When WZ InP ((10-10) in-plane biaxial strain of -4.5%) is calculated with r2SCAN0, the calculated E_g is 2.18 eV. Experimentally, InP (P63mc) has a band gap of 1.42 eV (nanostructure, 300 K, photoluminescence).